HSE06@PBE predicts that HfGeO4 in P-4m2 has a theoretical band gap of 2.4 eV. GGA-PBE predicts that ZrHf3O8 in P-42m has a theoretical band gap of 4.5 eV. r²SCAN gives PbHfBa2O6 in I4/m a theoretical band gap of 2.8 eV. LDA gives CuPt-type GaInP2 (+3% biaxial strain in (0001), no Poisson relaxation) a theoretical band gap of 0.4 eV. Measurements on unstrained Ga0.5In0.5P (CuPt-ordered, R3m) find a band gap of 1.85 eV (298 K, ordered alloy, smallest gap observed). LDA predicts that HfBaO2S in P4/mmm (at 3 GPa) has a theoretical band gap of 1.8 eV. PBE0@PBE predicts that ZnBaOS in Cmcm (biaxially strained by +2.4% in the (100) plane) has a theoretical band gap of 4.3 eV. Experimentally, unstrained ZnBaOS (Cmcm) has a band gap of 3.9 eV (powder, diffuse reflectance). HSE06@PBE gives WSO6 in P4mm a theoretical band gap of 3.1 eV. MS2 predicts that Sn4CuAu3 in Pmma has a theoretical band gap of 0.0 eV. PBEsol+U gives cubic perovskite TiBaO3 a theoretical band gap of 2.2 eV. When it is measured, the band gap is 3.41 eV (thermal gap from high-temperature equilibrium conductivity (above 600 C), conductivity minimum vs PO2). r2SCAN+D3(BJ) gives a 2D sheet of Sb2SSeI2 (isotropic in-plane strain of +3%) a theoretical band gap of 1.9 eV. HSE gives LaBa2PO6 in Fm-3m a theoretical band gap of 5.8 eV. GGA-PBEsol predicts that SnPb3Se4 in P4/mmm has a theoretical band gap of 0.0 eV. TPSS gives LuTlTe2 in R-3m a theoretical band gap of 0.7 eV. HSE06@PBE gives AlIn2N3 in Imm2 a theoretical band gap of 1.6 eV. GGA-PBE predicts that Pd9Fe in P-6m2 has a theoretical band gap of 0.0 eV. HSE06@PBE predicts that ZrHfO4 in Pc (under uniaxial strain of -1% in the [010] direction) has a theoretical band gap of 5.9 eV. HSE06@PBE predicts that GaPO4 in I-4 (under uniaxial strain of +1.2% in the [110] direction) has a theoretical band gap of 6.8 eV. In experiments on unstrained GaPO4 (P3121), the band gap is 7.1 eV. GGA-PBEsol gives alpha-Ga2O3 in R-3c (biaxially strained by -1.6% in the (0001) plane) a theoretical band gap of 2.9 eV. As measured, unstrained Ga2O3 (α, corundum, R-3c) has a band gap of 5.1 eV. r²SCAN predicts that Al2Sc3N5 in C2/m has a theoretical band gap of 1.0 eV. r²SCAN gives TiSiC2 in P6_3mc (biaxially strained by -2% in the (0001) plane) a theoretical band gap of 1.0 eV. HSE gives Sc2YN3 in P2_1/m a theoretical band gap of 1.0 eV. HSEsol gives HfTiS4 in I-4m2 (+1.5% biaxial strain in the (100) plane) a theoretical band gap of 0.5 eV. PBE+D4 gives Al5AsSb4 in R3m (biaxially strained by -1% in the (0001) plane) a theoretical band gap of 0.5 eV. rSCAN predicts that BAlN2 in P3m1 has a theoretical band gap of 4.9 eV. GW (G0W0@LDA) gives rock salt NaBr in Fm-3m (biaxially strained by +1.2% in the (001) plane) a theoretical band gap of 6.4 eV. As measured, unstrained NaBr (Fm-3m) has a band gap of 7.4 eV. GLLB-SC predicts that CdZnS2 in P3m1 has a theoretical band gap of 2.6 eV. HSE03 gives ScBN2 in P3m1 (using the AlBN2 cell parameters) a theoretical band gap of 2.7 eV. GW (G0W0@PBE) gives Be3CS in P3m1 (biaxially strained by -1.2% in the (0001) plane) a theoretical band gap of 2.1 eV. r²SCAN gives HfMoP2 in P-3m1 a theoretical band gap of 0.0 eV. GGA-PBEsol gives Al5GaSb6 in P3m1 a theoretical band gap of 0.6 eV. PBE0 gives ZnHgSiSe2S2 in P-4 (biaxially strained by -3% in the (110) plane) a theoretical band gap of 2.7 eV. r2SCAN+D4 predicts that InBSb2 in R3m has a theoretical band gap of 0.0 eV.